Calculated properties

r2SCAN+D4 run on hardystonite (Ca2ZnSi2O7) finished: E_f = -3.0 eV/atom
vdW-DF-cx run on Rb2TeI6 (rubidium hexaiodotellurate(IV)) [Fm-3m, cubic] finished: E_f = -0.8 eV/atom
rev-vdW-DF2 run on Tl2O (thallous oxide) [R-3m, rhombohedral] finished: E_f = -0.6 eV/atom; vs measured: formation enthalpy = -42.7 kcal/mol (298 K)
MS2 run on half-Heusler HfCoSb [F-43m] finished: E_f = -0.6 eV/atom
HSEsol run on tetragonal perovskite barium titanium oxide finished: E_f = -3.3 eV/atom; vs measured: formation enthalpy = -1659.8 kJ/mol (298 K)
HSE06 run on NbI5 [P-1] finished: E_f = -0.5 eV/atom; vs measured: NbI5 (phase not stated): formation enthalpy = -270.3 kJ/mol (298 K)
revPBE+D3 run on alpha-PbAlO(BO3) finished: E_f = -2.3 eV/atom
r2SCAN+rVV10 run on ScCo2 [Fd-3m] finished: E_f = -0.3 eV/atom; vs measured: formation enthalpy = -0.337 eV per atom (give or take 0.022, by direct synthesis calorimetry)
MS2 run on antifluorite Li2S [Fm-3m] finished: E_f = -1.5 eV/atom; vs measured: formation enthalpy = -441.4 kJ/mol (298.15 K)
r2SCAN+D4 run on half-Heusler hafnium nickel stannide finished: E_f = -0.7 eV/atom
r2SCAN-L run on D024 HfPd3 finished: E_f = -0.8 eV/atom; vs measured: formation enthalpy = -354 kJ/mol
r2SCAN+D3 run on Ba6Ge25 [P4132] finished: E_f = -0.3 eV/atom
r2SCAN+D4 run on B20 chromium monosilicide finished: E_f = -0.2 eV/atom; vs measured: formation enthalpy = -53.6 kJ/mol
vdW-DF3-opt2 run on Heusler Ni2HfAl [Fm-3m] finished: E_f = -0.7 eV/atom; vs measured: formation enthalpy = -232.8 kJ/mol (high-temperature direct synthesis calorimetry)
PBE+D3 run on PbCu2O2 [C2/c, monoclinic] finished: E_f = -0.6 eV/atom
optB86b-vdW run on Mn15Si26 [I-42d] finished: E_f = -0.4 eV/atom
B3LYP run on cubic perovskite rubidium calcium trifluoride finished: E_f = -3.7 eV/atom
r2SCAN+D3 run on vacancy-ordered double perovskite cesium hexabromotellurate [Fm-3m, cubic] finished: E_f = -1.3 eV/atom
GGA-PBEsol run on Sr(OH)2 (strontium dihydroxide) [Pnma, orthorhombic] finished: E_f = -1.9 eV/atom; vs measured: formation enthalpy = -969 kJ/mol, or -2.01 eV/atom
r²SCAN run on Ag2MoI4O14 [C2/c, monoclinic] finished: E_f = -0.6 eV/atom
PET-MAD (a learned potential that was trained on r2SCAN), at its own relaxed structure and not DFT's run on C40 niobium disilicide finished: E_f = -0.5 eV/atom; vs measured: formation enthalpy = -138.1 kJ/mol (hexagonal, 298 K)
HSE06 run on Cs2TeI6 (cesium hexaiodotellurate) [Fm-3m, cubic] finished: E_f = -0.9 eV/atom
r2SCANh run on Cs2CO3 (caesium carbonate) [P2_1/c, monoclinic] finished: E_f = -1.9 eV/atom; vs measured: formation enthalpy = -1139.7 kJ/mol, or -1.9687 eV/atom (298 K)
vdW-DF2 run on EuGa2Se4 [Fddd, orthorhombic] finished: E_f = -1.0 eV/atom
revPBE+D3 run on La2ZrS5 [Pnma, orthorhombic] finished: E_f = -2.2 eV/atom
OFR2 run on rutile zinc difluoride [P4_2/mnm, tetragonal] finished: E_f = -2.3 eV/atom; vs measured: formation enthalpy = -764.4 kJ/mol (298 K, fluorine bomb calorimetry)
GGA-PBE run on CaCl2-type CaBr2 [Pnnm] finished: E_f = -2.0 eV/atom; vs measured: formation enthalpy = -682.8 kJ/mol
revPBE run on K2Mo3O10 (dipotassium trimolybdate) [C2/c, monoclinic] (remark: it relaxed far from the starting structure) finished: E_f = -2.0 eV/atom
r2SCANh run on double perovskite Ca2AlNbO6 finished: E_f = -3.3 eV/atom
rev-vdW-DF2 run on L12 YPd3 [Pm-3m] finished: E_f = -0.9 eV/atom; vs measured: formation enthalpy = -316 kJ/mol, or -0.819 eV per atom (give or take 0.067, by direct synthesis calorimetry)
optB86b-vdW run on CdSc2S4 [Fd-3m, cubic] finished: E_f = -1.7 eV/atom
rev-vdW-DF2 run on O'3-NaNiO2 [C2/m] finished: E_f = -1.3 eV/atom